Calculated properties

With HSE06, we obtain for intermetallic Y2ScAg (space group P4/mmm, no. 123) a calculated band gap of 0.00 eV.
Calculations on a Se_{S} center in cesium cerium sulfide (CsCeS2) (space group R-3m, no. 166) (1 in 14) with GGA-PBEsol yield a calculated widest gap near the Fermi level of 2.183 eV and a calculated gap between filled and empty levels of 0.000 eV.
With r2SCAN+SOC, we obtain for erbium titanium silicide (ErTiSi) (space group P4/nmm, no. 129) a net magnetic moment of 1.17 μB/atom.
Calculations on PuSb (space group Fm-3m) with WC yield a net magnetic moment of 2.51 μB/atom. Measurements on PuSb (Fm-3m) find a saturation moment per atom of 0.34 μB (single crystal, 5 K, SQUID magnetization).